ZrNi4Zn [F-43m] | r2SCAN | pressure dependence ∂ν_i/∂P of the highest-frequency vibration: 4.2 cm-1/GPa | Grüneisen parameter of the highest-frequency mode: 2.03 | minimum Grüneisen coefficient of vibrational modes with wavenumbers of at least 50 cm-1: 0.6 | B_0: 187 GPa
Ba3Al2Ge2 [Immm] | r2SCAN | pressure dependence ∂ν_i/∂P of the highest-frequency vibration: 9.8 cm-1/GPa | Grüneisen parameter of the highest-frequency mode: 0.98 | minimum Grüneisen coefficient of vibrational modes with wavenumbers of at least 50 cm-1: 0.2 | B_0: 36 GPa
AgCdAlTe3 [Cm] | r2SCAN+rVV10 | pressure dependence ∂ν_i/∂P of the highest-frequency vibration: 7.9 cm-1/GPa | Grüneisen parameter of the highest-frequency mode: 1.11 | minimum Grüneisen coefficient of vibrational modes with wavenumbers of at least 50 cm-1: -1.5 | B_0: 47 GPa
LiFeAs [P4/nmm] | r2SCAN | pressure dependence ∂ν_i/∂P of the highest-frequency vibration: 14.1 cm-1/GPa | Grüneisen parameter of the highest-frequency mode: 2.15 | minimum Grüneisen coefficient of vibrational modes with wavenumbers of at least 50 cm-1: 0.7 | B_0: 51 GPa [measured: bulk modulus = 57.3 GPa (powder, X-ray diffraction in a helium-loaded diamond anvil cell)]
Mg3CdTe4 [P-43m] | r2SCAN+rVV10 | pressure dependence ∂ν_i/∂P of the highest-frequency vibration: 8.2 cm-1/GPa | Grüneisen parameter of the highest-frequency mode: 1.19 | minimum Grüneisen coefficient of vibrational modes with wavenumbers of at least 50 cm-1: -2.4 | B_0: 40 GPa
Ag2HgSiS4 [I-42m] | r2SCAN | pressure dependence ∂ν_i/∂P of the highest-frequency vibration: 8.9 cm-1/GPa | Grüneisen parameter of the highest-frequency mode: 1.11 | minimum Grüneisen coefficient of vibrational modes with wavenumbers of at least 50 cm-1: 0.0 | B_0: 63 GPa
CdBe4Te5 [I-4m2] | r2SCAN+rVV10 | pressure dependence ∂ν_i/∂P of the highest-frequency vibration: 9.6 cm-1/GPa | Grüneisen parameter of the highest-frequency mode: 1.04 | minimum Grüneisen coefficient of vibrational modes with wavenumbers of at least 50 cm-1: 0.0 | B_0: 57 GPa
geikielite (MgTiO3) [R-3] | r2SCAN | pressure dependence ∂ν_i/∂P of the highest-frequency vibration: 3.8 cm-1/GPa | Grüneisen parameter of the highest-frequency mode: 0.94 | minimum Grüneisen coefficient of vibrational modes with wavenumbers of at least 50 cm-1: 0.78 | B_0: 177 GPa [measured: bulk modulus = 161 GPa (single crystal, high-pressure single-crystal X-ray diffraction)]
GaTi4S8 [F-43m] | r2SCAN | pressure dependence ∂ν_i/∂P of the highest-frequency vibration: 5.2 cm-1/GPa | Grüneisen parameter of the highest-frequency mode: 0.94 | minimum Grüneisen coefficient of vibrational modes with wavenumbers of at least 50 cm-1: 0.6 | B_0: 70 GPa
Ta2FeB2 [P4/mbm] | r2SCAN | pressure dependence ∂ν_i/∂P of the highest-frequency vibration: 3.3 cm-1/GPa | Grüneisen parameter of the highest-frequency mode: 1.20 | minimum Grüneisen coefficient of vibrational modes with wavenumbers of at least 50 cm-1: 1.1 | B_0: 271 GPa
Cu2Al2TeS3 [C2] | r2SCAN | pressure dependence ∂ν_i/∂P of the highest-frequency vibration: 8.3 cm-1/GPa | Grüneisen parameter of the highest-frequency mode: 1.50 | minimum Grüneisen coefficient of vibrational modes with wavenumbers of at least 50 cm-1: -0.4 | B_0: 77 GPa
Mn2Ga5 [P4/mbm] | r2SCAN | pressure dependence ∂ν_i/∂P of the highest-frequency vibration: 6.0 cm-1/GPa | Grüneisen parameter of the highest-frequency mode: 1.89 | minimum Grüneisen coefficient of vibrational modes with wavenumbers of at least 50 cm-1: 0.5 | B_0: 82 GPa
tetragonal BaCu2S2 | r2SCAN | pressure dependence ∂ν_i/∂P of the highest-frequency vibration: 5.5 cm-1/GPa | Grüneisen parameter of the highest-frequency mode: 1.35 | minimum Grüneisen coefficient of vibrational modes with wavenumbers of at least 50 cm-1: 1.35 | B_0: 73 GPa
C11b Zr2Cu | r2SCAN | pressure dependence ∂ν_i/∂P of the highest-frequency vibration: 3.0 cm-1/GPa | Grüneisen parameter of the highest-frequency mode: 1.59 | minimum Grüneisen coefficient of vibrational modes with wavenumbers of at least 50 cm-1: 1.0 | B_0: 114 GPa
NbCoP [Pnma] | r2SCAN | pressure dependence ∂ν_i/∂P of the highest-frequency vibration: 2.6 cm-1/GPa | Grüneisen parameter of the highest-frequency mode: 1.54 | minimum Grüneisen coefficient of vibrational modes with wavenumbers of at least 50 cm-1: 1.1 | B_0: 246 GPa
PdCrSnO6 [P4_2nm] | r2SCAN | pressure dependence ∂ν_i/∂P of the highest-frequency vibration: 5.6 cm-1/GPa | Grüneisen parameter of the highest-frequency mode: 1.67 | minimum Grüneisen coefficient of vibrational modes with wavenumbers of at least 50 cm-1: -7.1 | B_0: 227 GPa
LiCa4B3N6 [Im-3m] | r2SCAN | pressure dependence ∂ν_i/∂P of the highest-frequency vibration: 8.0 cm-1/GPa | Grüneisen parameter of the highest-frequency mode: 0.42 | minimum Grüneisen coefficient of vibrational modes with wavenumbers of at least 50 cm-1: -0.01 | B_0: 92 GPa
LaAu [Pnma] | r2SCAN | pressure dependence ∂ν_i/∂P of the highest-frequency vibration: 3.6 cm-1/GPa | Grüneisen parameter of the highest-frequency mode: 2.10 | minimum Grüneisen coefficient of vibrational modes with wavenumbers of at least 50 cm-1: 1.0 | B_0: 71 GPa
SrPdCd2 [Cmcm] | r2SCAN | pressure dependence ∂ν_i/∂P of the highest-frequency vibration: 6.3 cm-1/GPa | Grüneisen parameter of the highest-frequency mode: 2.10 | minimum Grüneisen coefficient of vibrational modes with wavenumbers of at least 50 cm-1: 0.8 | B_0: 48 GPa
CrVO4-type VPO4 [Cmcm] | r2SCAN+U | pressure dependence ∂ν_i/∂P of the highest-frequency vibration: 3.6 cm-1/GPa | Grüneisen parameter of the highest-frequency mode: 0.35 | minimum Grüneisen coefficient of vibrational modes with wavenumbers of at least 50 cm-1: -0.04 | B_0: 109 GPa
hexagonal Mn3Ge [P63/mmc] | r2SCAN (remark: In frozen waves, with the same functional and other k-points, the mode nearest to the one at 105 cm⁻¹ lies at 118, so that frequency is doubtful; In frozen waves, with the same functional and other k-points, the mode nearest to the one at 132 cm⁻¹ lies at 144, so that frequency is doubtful) | pressure dependence ∂ν_i/∂P of the highest-frequency vibration: 5.0 cm-1/GPa | Grüneisen parameter of the highest-frequency mode: 1.35 | B_0: 71 GPa [measured: bulk modulus = 66 GPa (hexagonal, resonant ultrasound spectroscopy)]
SrNiSi2O6 [C2/c] | r2SCAN+U | pressure dependence ∂ν_i/∂P of the highest-frequency vibration: 4.8 cm-1/GPa | Grüneisen parameter of the highest-frequency mode: 0.59 | minimum Grüneisen coefficient of vibrational modes with wavenumbers of at least 50 cm-1: -0.9 | B_0: 127 GPa
gillespite-type BaCrSi4O10 | r2SCAN+U | pressure dependence ∂ν_i/∂P of the highest-frequency vibration: 8.1 cm-1/GPa | Grüneisen parameter of the highest-frequency mode: 0.53 | minimum Grüneisen coefficient of vibrational modes with wavenumbers of at least 50 cm-1: -6.5 | B_0: 85 GPa
Sc2CuAl3 [R-3m] | r2SCAN | pressure dependence ∂ν_i/∂P of the highest-frequency vibration: 7.1 cm-1/GPa | Grüneisen parameter of the highest-frequency mode: 1.58 | minimum Grüneisen coefficient of vibrational modes with wavenumbers of at least 50 cm-1: 1.24 | B_0: 100 GPa
YMn8Fe4 [Cm] | r2SCAN | pressure dependence ∂ν_i/∂P of the highest-frequency vibration: 5.0 cm-1/GPa | Grüneisen parameter of the highest-frequency mode: 1.33 | minimum Grüneisen coefficient of vibrational modes with wavenumbers of at least 50 cm-1: 0.6 | B_0: 81 GPa
HfOS [P2_13] | r2SCAN | pressure dependence ∂ν_i/∂P of the highest-frequency vibration: 5.4 cm-1/GPa | Grüneisen parameter of the highest-frequency mode: 1.37 | minimum Grüneisen coefficient of vibrational modes with wavenumbers of at least 50 cm-1: -0.05 | B_0: 151 GPa
delafossite EuCuO2 | r2SCAN | pressure dependence ∂ν_i/∂P of the highest-frequency vibration: 6.5 cm-1/GPa | Grüneisen parameter of the highest-frequency mode: 1.06 | minimum Grüneisen coefficient of vibrational modes with wavenumbers of at least 50 cm-1: 0.0 | B_0: 104 GPa
orthorhombic CuTa2O6 | r2SCAN | pressure dependence ∂ν_i/∂P of the highest-frequency vibration: 3.9 cm-1/GPa | Grüneisen parameter of the highest-frequency mode: 0.82 | minimum Grüneisen coefficient of vibrational modes with wavenumbers of at least 50 cm-1: -0.54 | B_0: 195 GPa
orthorhombic NiGe [Pnma] | r2SCAN | pressure dependence ∂ν_i/∂P of the highest-frequency vibration: 3.0 cm-1/GPa | Grüneisen parameter of the highest-frequency mode: 1.60 | minimum Grüneisen coefficient of vibrational modes with wavenumbers of at least 50 cm-1: 0.9 | B_0: 147 GPa
MgTa2O6 [Pbcn] | r2SCAN | pressure dependence ∂ν_i/∂P of the highest-frequency vibration: 3.9 cm-1/GPa | Grüneisen parameter of the highest-frequency mode: 0.67 | minimum Grüneisen coefficient of vibrational modes with wavenumbers of at least 50 cm-1: -0.9 | B_0: 155 GPa [measured: MgTa2O6 (P42/mnm): bulk modulus = 205.8 GPa (powder, high-pressure synchrotron X-ray diffraction)]
AlMoO4 [Cmmm] | r2SCAN+U | pressure dependence ∂ν_i/∂P of the highest-frequency vibration: 4.9 cm-1/GPa | Grüneisen parameter of the highest-frequency mode: 1.42 | minimum Grüneisen coefficient of vibrational modes with wavenumbers of at least 50 cm-1: -4.0 | B_0: 245 GPa
Y4FeGa12 [Im-3m] | r2SCAN | pressure dependence ∂ν_i/∂P of the highest-frequency vibration: 5.2 cm-1/GPa | Grüneisen parameter of the highest-frequency mode: 1.83 | minimum Grüneisen coefficient of vibrational modes with wavenumbers of at least 50 cm-1: 1.2 | B_0: 82 GPa